Calculated properties

Crystal  Space group  Case  Functional  Remark  Result  observed
ZnCd3Ge2Si2O12  P1  -  r2SCAN meta-GGA  -  volume 9.6 Å³ per atom  -
AlAs  -  -  PW91  -  shear modulus (Hill average) 40.19 GPa; Young's modulus (Hill average) 100.8 GPa; elastic constant C11 105.0 GPa; elastic constant C12 49.66 GPa; elastic constant C44 51.61 GPa; Poisson's ratio (Hill average) 0.254  shear modulus 44 GPa, Young's modulus 116 GPa, C11 119.9 GPa (zincblende), C12 57.5 GPa (zincblende), C44 57.2 GPa (zinc blende, 300 K), Poisson's ratio 0.26 (zincblende)
CaMnBi$_2$  P4/nmm, tetragonal  (100) face, 9.1 Å thin film  r2SCAN meta-GGA  not the ground state  work function 3.80 eV  -
KMgSb  P4/nmm, tetragonal  -  DFT-LDA  -  volume 29.9 Å³ per atom  volume 31.65 Å³/atom (diffraction)
IrBi2 intermetallic  P21/c  (010) surface, 13.6-Å-thick slab  DFT (PBEsol)  -  mean distance to the nearest neighbour 2.679 Å; distance between the film's outermost nuclei 12.40 Å; shortest distance between two atoms 2.604 Å  -
ZnAl$_6$  R-3m, rhombohedral  -  LAK  -  density of states within about 0.4 eV of the Fermi level 0.311 states/eV per atom  -
Si$_2$N$_2$O  Cmc2$_1$, orthorhombic  (110) face, 14.2 Å thin film  PET-OMat-S (machine-learned potential)  -  surface energy 1.87 J/m²  -
In2GaAl5N8  P3m1  neutral N vacancy (site 7 of 8), 48-atom cell  DFT (PBE)  -  mean outward shift of the defect site's first shell of neighbours 0.025 Å; largest shift of a host atom 0.082 Å  -